DFT results

formula; symmetry; case; theory; remark; result; experimental value
SrHgO2; R-3m; -; DFT-r2SCAN; -; "ρ 6.58 g/cm3; cohesive energy per atom 3.84 eV atom⁻¹"; -
chernovite-(Y) (YAsO4); -; -; r2SCAN+rVV10; -; "ρ 4.85 g/cm3; E_hull (compound itself excluded from the hull) 9 meV/atom; cohesive energy per atom 5.81 eV atom⁻¹"; density 4.85 g/cm³ (chernovite (zircon type))
lithium iron oxide Li3FeO4; C2/m, no. 12; -; r2SCAN+U; -; calculated bandgap 0.15 eV; -
intermetallic FeCoAl; Cmmm, no. 65; -; DFT-r2SCAN; -; cell volume per atom 11.8 Å³ per atom; -
CaRh6P4; P-6m2; -; DFT-r2SCAN; -; "G 60.5 GPa; modulus of elasticity 166 GPa"; -
CsTaTeO6; Imma, no. 74; -; DFT-PBE; -; net magnetic moment μ 0.00 Bohr magnetons per atom; -
lithium beryllium antimonide LiBeSb; P63mc, no. 186; -; r2SCANh; -; cell volume per atom 16.8 Å³ per atom; volume 16.78 Å³/atom (diffraction)
TbBi2O4I; P4/mmm; -; DFT-PBE; -; cell volume per atom 19.1 Å³ per atom; volume 18.33 Å³/atom (diffraction)
K2SeBr6; Fm-3m, no. 225; -; DFT-HSE06; -; calculated bandgap 2.46 eV; -
cesium rhodium fluoride CsRhF4; C2/c, no. 15; -; DFT-HSE06; -; calculated minimum direct band gap 2.70 eV; -
lithium nickel nitride Li5Ni2N3; C2/m, no. 12; -; DFT-r2SCAN; -; "ρ 2.64 g/cm3; E_hull (compound itself excluded from the hull) 90 meV/atom; cohesive energy per atom 3.47 eV atom⁻¹"; -
Fe4BN4; I-4, no. 82; -; DFT-r2SCAN; -; net magnetic moment μ 0.00 Bohr magnetons per atom; -
Li7GaSi2; R-3m; -; DFT-r2SCAN; -; net magnetic moment μ 0.00 Bohr magnetons per atom; -
Y13Rh4Sb9Te4; R3; pH: 7; a Pourbaix diagram (r2SCAN, with tabulated energies of ions and oxides); -; "ΔG_pbx (pH 7, 1.23 V) 5.30 eV atom⁻¹; dissolved plus gaseous atom fraction on an O- and H-free basis (pH = 7, E = 1.23 V) 13 %; volume ratio of oxygen-containing solid products to the parent phase at pH 7 and 1.23 V 1.2"; -
Cs2PbBr2Cl4; I4/mmm, no. 139; -; r2SCAN+rVV10; -; cell volume per atom 32.5 Å³ per atom; -
intermetallic CaY2Pt; Pnma, no. 62; -; DFT-PBE; -; cell volume per atom 28.6 Å³ per atom; -
chromium vanadium oxide CrV2O3; P4/mmm, no. 123; -; DFT-PBE; -; cell volume per atom 9.9 Å³ per atom; -
filled skutterudite BaOs4Sb12; -; -; DFT-r2SCAN; -; E_f -0.23 eV atom⁻¹; -
ordered Mg0.5Cd0.5Te; Pmc21, no. 26; -; DFT-HSE06; -; calculated bandgap 2.42 eV; -
molybdenum iridium silicide MoIrSi; Pnma, no. 62; -; DFT-r2SCAN; -; "site magnetic moment (max.) 0.61 μ_B; spontaneous magnetization 0.00 T; spin polarization ratio at the Fermi energy (absolute value) 0.0 %; energy change from FM to the most stable non-FM ordering -10 meV per magnetic atom"; -
CsTaN2Br6; I-4m2; -; r2SCAN+rVV10; -; "G 4 GPa; modulus of elasticity 11 GPa"; -
BeSiN2; P-3m1; -; r2SCAN+rVV10; -; net magnetic moment μ 0.00 Bohr magnetons per atom; -
lanthanum titanium sulfide La2TiS5; Pba2, no. 32; -; DD-r2SCANH with spin-orbit coupling; -; calculated bandgap 0.93 eV; -
Gd2TeSe2; Immm, no. 71; -; r2SCAN+rVV10; -; cell volume per atom 32.7 Å³ per atom; -
chromium cobalt boride CrCoB; Pnma, no. 62; -; DFT-r2SCAN; -; net magnetic moment μ 0.00 Bohr magnetons per atom; -
molybdenum chromium gallium silicide MoCr4GaSi2; I4/mcm, no. 140; -; DFT-r2SCAN; -; E_f -0.12 eV atom⁻¹; -
LaCe2I2Br5; I4/mmm; -; r2SCAN+U; the magnetic order is undecided; "site magnetic moment (max.) 1.49 μ_B; spontaneous magnetization 0.14 T; spin polarization ratio at the Fermi energy (absolute value) 100 %; energy change from FM to the most stable non-FM ordering -19 meV per magnetic atom"; -
NaCa2N6; I4/mmm; -; PET-MAD, harmonic (on a structure that the potential relaxed and DFT didn't); -; "frequency of the softest zone-centre optic mode with a machine-learning interatomic potential (negative when imaginary) 98 1/cm; highest Γ-point phonon frequency without LO-TO splitting (machine-learning potential) 1841 1/cm; lowest phonon frequency at cell-doubling wavevectors from a machine-learning potential (negative if imaginary) 39 1/cm; largest imaginary phonon frequency from a machine-learning potential (given as negative, 0 if none) 0 1/cm; maximum phonon frequency (machine-learning potential) 1843 1/cm; mean phonon frequency ⟨ω⟩ (MLIP) 382 1/cm"; -
intermetallic NaBaBi; Pnma, no. 62; -; DFT-PBE; -; net magnetic moment μ 0.00 Bohr magnetons per atom; -
calcium nickel silicide CaNi4Si4; Cmcm, no. 63; -; a learned potential, which relaxed it where DFT didn't; -; "equilibrium volume predicted by a machine-learned interatomic potential 13.92 Å³ per atom; formation energy (MLIP relaxation, no DFT) -0.463 eV atom⁻¹; E_hull (ML potential only, no DFT relaxation) 91 meV/atom"; -
KLaScOsO6; P1; -; DFT-r2SCAN; -; "ρ 6.64 g/cm3; E_hull (compound itself excluded from the hull) 1 meV/atom; cohesive energy per atom 6.05 eV atom⁻¹"; -
lithium gold sulfide LiAuS; P42/ncm, no. 138; -; DFT-PBE; -; E_f -0.72 eV atom⁻¹; -